* rhombohedral AlScO3 in #148, R3 atomic arrangement with 64% mixed pairs: SevenNet-0 (machine-learned potential) shear modulus (Hill average) 92.00 GPa, Young's modulus (Hill average) 238.2 GPa, highest zone-centre vibration of the computed cell 736.8 cm⁻¹, energy relative to the R3c order 10.41 meV/atom [measured: AlScO3 (perovskite, Pnma): shear modulus 140 GPa (isotropic aggregate)]
* monoclinic AlSc4InSb6 in #8: PET-OMAD-S (machine-learned potential) shear modulus (Hill average) 5.99 GPa, Young's modulus (Hill average) 17.21 GPa, Poisson's ratio (Hill average) 0.436, longitudinal speed of sound in a polycrystal 3.492 km/s, transverse speed of sound in a polycrystal 1.177 km/s, elastic Debye temperature 123.5 K
* Ni, initial space group Fmmm, No. 69: MACE-MPA-0 (machine-learned potential) shear modulus (Hill average) 94.92 GPa, Young's modulus (Hill average) 248.4 GPa, elastic constant C11 290.1 GPa, elastic constant C12 179.1 GPa, elastic constant C44 136.0 GPa, energy relative to the fcc structure 0.00 meV/atom [measured: shear modulus 76 GPa (fcc), Young's modulus 207 GPa (fcc, average), C11 250 GPa (298 K), C12 147.3 GPa (fcc), C44 118.5 GPa (298 K)]
* wurtzite AlP in #186: GFN1-xTB (tight binding) shear modulus (Hill average) 37.06 GPa, Young's modulus (Hill average) 94.31 GPa, elastic constant C11 123.2 GPa, elastic constant C12 48.67 GPa, elastic constant C13 34.29 GPa, elastic constant C33 141.1 GPa
* monoclinic TaSrNO2 in #12: r²SCAN+SOC shear modulus (Hill average) 110.6 GPa, Young's modulus (Hill average) 278.5 GPa, Poisson's ratio (Hill average) 0.259, longitudinal speed of sound in a polycrystal 6.547 km/s, transverse speed of sound in a polycrystal 3.735 km/s
* orthorhombic V3HfO8 in #71: PET-OMat-S (machine-learned potential) shear modulus (Hill average) 105.3 GPa, Young's modulus (Hill average) 272.0 GPa, Poisson's ratio (Hill average) 0.291, longitudinal speed of sound in a polycrystal 7.842 km/s, transverse speed of sound in a polycrystal 4.254 km/s, elastic Debye temperature 637.0 K
* InGa2As3 in Imm2, on the lattice of InGa2P3: PBE shear modulus (Hill average) 36.15 GPa, Young's modulus (Hill average) 96.42 GPa, Poisson's ratio (Hill average) 0.334, longitudinal speed of sound in a polycrystal 4.969 km/s, transverse speed of sound in a polycrystal 2.482 km/s
* orthorhombic VNbSiGe in #47: PET-MAD-S 1.6 (machine-learned potential) shear modulus (Hill average) 57.29 GPa, Young's modulus (Hill average) 152.6 GPa, Poisson's ratio (Hill average) 0.331, longitudinal speed of sound in a polycrystal 5.820 km/s, transverse speed of sound in a polycrystal 2.923 km/s, elastic Debye temperature 394.5 K
* Ni3Cu3Sn2 in Pm: PET-OMat-S (machine-learned potential) shear modulus (Hill average) 42.81 GPa, Young's modulus (Hill average) 116.5 GPa
* tetragonal ZrSiSe in #129: r²SCAN shear modulus (Hill average) 58.81 GPa, Young's modulus (Hill average) 140.8 GPa, elastic constant C11 240.7 GPa, elastic constant C12 58.75 GPa, elastic constant C13 64.47 GPa, elastic constant C33 54.77 GPa
* Y4GaN5 in R-3m: PET-MAD-S 1.6 (machine-learned potential) shear modulus (Hill average) 84.00 GPa, Young's modulus (Hill average) 214.0 GPa, elastic constant C11 285.4 GPa, elastic constant C12 114.8 GPa, elastic constant C13 76.44 GPa, elastic constant C33 314.3 GPa
* tetragonal AlAsO4 in #82, in the AlPO4 lattice: MACE-MPA-0 (machine-learned potential) shear modulus (Hill average) 17.16 GPa, Young's modulus (Hill average) 41.46 GPa, elastic constant C11 58.75 GPa, elastic constant C12 -9.95 GPa, elastic constant C13 18.84 GPa, elastic constant C33 42.58 GPa
* orthorhombic NiPtCoCu in #47: PET-OMat-S (machine-learned potential) shear modulus (Hill average) 73.69 GPa, Young's modulus (Hill average) 193.4 GPa
* orthorhombic NbBiCa2O6 in #38, in the Sr2BiNbO6 lattice: PBEsol shear modulus (Hill average) 14.52 GPa, Young's modulus (Hill average) 37.94 GPa, Poisson's ratio (Hill average) 0.306, longitudinal speed of sound in a polycrystal 3.871 km/s, transverse speed of sound in a polycrystal 2.045 km/s
* beta-Mg2Si: AM05 shear modulus (Hill average) 46.36 GPa, Young's modulus (Hill average) 109.8 GPa, elastic constant C11 122.0 GPa, elastic constant C12 26.11 GPa, elastic constant C44 45.34 GPa [measured: shear modulus 47.6 GPa (Voigt average from measured stiffnesses), Young's modulus 120 GPa (antifluorite), C11 121 GPa, C12 22 GPa, C44 46 GPa]
* ThPtSn in F-43m: PBEsol shear modulus (Hill average) 45.66 GPa, Young's modulus (Hill average) 121.6 GPa, elastic constant C11 200.7 GPa, elastic constant C12 80.30 GPa, elastic constant C44 37.91 GPa
* GaAl2Sb3 in I-4m2: PET-OMAD-S (machine-learned potential) shear modulus (Hill average) 28.18 GPa, Young's modulus (Hill average) 70.59 GPa, elastic constant C11 90.67 GPa, elastic constant C12 16.72 GPa, elastic constant C13 34.84 GPa, elastic constant C33 73.39 GPa
* monoclinic BeCaS4 in #14: PET-MAD-S 1.6 (machine-learned potential) shear modulus (Hill average) 25.57 GPa, Young's modulus (Hill average) 67.87 GPa, Poisson's ratio (Hill average) 0.327, longitudinal speed of sound in a polycrystal 6.155 km/s, transverse speed of sound in a polycrystal 3.118 km/s, elastic Debye temperature 392.3 K
* ZrCoAs in F-43m: PET-OMat-S (machine-learned potential) shear modulus (Hill average) 83.35 GPa, Young's modulus (Hill average) 206.8 GPa, elastic constant C11 254.8 GPa, elastic constant C12 72.17 GPa, elastic constant C44 78.44 GPa, Poisson's ratio (Hill average) 0.241
* NaCl-type YSe: PET-OMat-S (machine-learned potential) shear modulus (Hill average) 17.04 GPa, Young's modulus (Hill average) 47.52 GPa, elastic constant C11 179.3 GPa, elastic constant C12 22.34 GPa, elastic constant C44 1.20 GPa, Poisson's ratio (Hill average) 0.394
* hexagonal Sc2LuYO6 in #187: SevenNet-0 (machine-learned potential) shear modulus (Hill average) 66.82 GPa, Young's modulus (Hill average) 175.2 GPa, elastic constant C11 254.6 GPa, elastic constant C12 134.6 GPa, elastic constant C13 104.6 GPa, elastic constant C33 208.7 GPa
* trigonal ordered Mg0.5Cd0.5O in #156: r²SCAN shear modulus (Hill average) 30.60 GPa, Young's modulus (Hill average) 84.05 GPa, elastic constant C11 143.8 GPa, elastic constant C12 83.44 GPa, elastic constant C13 89.58 GPa
* HgZnS2 in P63mc: PET-MAD-S 1.6 (machine-learned potential) shear modulus (Hill average) 20.28 GPa, Young's modulus (Hill average) 54.92 GPa, elastic constant C11 85.78 GPa, elastic constant C12 48.85 GPa, elastic constant C13 46.13 GPa, elastic constant C33 115.6 GPa
* monoclinic GaZnS2Cl in #10: MACE-MPA-0 (machine-learned potential) shear modulus (Hill average) 15.73 GPa, Young's modulus (Hill average) 42.10 GPa
* Hf3Ti3NiAl2 in Amm2: MACE-MPA-0 (machine-learned potential) shear modulus (Hill average) 54.77 GPa, Young's modulus (Hill average) 143.2 GPa
* orthorhombic MoV3Ti4N4 in #25: PET-MAD-S 1.6 (machine-learned potential) shear modulus (Hill average) 97.31 GPa, Young's modulus (Hill average) 250.9 GPa
* orthorhombic AlPtMo3Nb3 in #25: PET-MAD-S 1.6 (machine-learned potential) shear modulus (Hill average) 98.15 GPa, Young's modulus (Hill average) 250.7 GPa
* InGaSb2 in R-3m: PET-OMAD-S (machine-learned potential) shear modulus (Hill average) 16.35 GPa, Young's modulus (Hill average) 44.60 GPa, elastic constant C11 77.34 GPa, elastic constant C12 35.87 GPa, elastic constant C13 48.81 GPa, elastic constant C33 70.71 GPa
* orthorhombic PbHfSi2O8 in #47: SevenNet-l3i5 (machine-learned potential) shear modulus (Hill average) 79.64 GPa, Young's modulus (Hill average) 208.0 GPa
* cubic SrF2: BLYP shear modulus (Hill average) 32.44 GPa, Young's modulus (Hill average) 83.91 GPa, elastic constant C11 118.5 GPa, elastic constant C12 42.17 GPa, elastic constant C44 29.11 GPa [measured: shear modulus 35 GPa (298 K, ultrasonic pulse superposition), Young's modulus 89 GPa, C11 124 GPa (cubic, single crystal, 298 K), C12 43.05 GPa (fluorite, single crystal, 300 K, ultrasonic), C44 29.93 GPa (300 K, ultrasonic pulse-echo)]
* Li2Pt7Pd7 in Cm: PET-OMat-S (machine-learned potential) shear modulus (Hill average) 58.20 GPa, Young's modulus (Hill average) 156.8 GPa, Poisson's ratio (Hill average) 0.347, longitudinal speed of sound in a polycrystal 4.116 km/s, transverse speed of sound in a polycrystal 1.990 km/s, elastic Debye temperature 270.0 K
* FeCoB2 in P21/m: MACE-MPA-0 (machine-learned potential) shear modulus (Hill average) 149.9 GPa, Young's modulus (Hill average) 378.9 GPa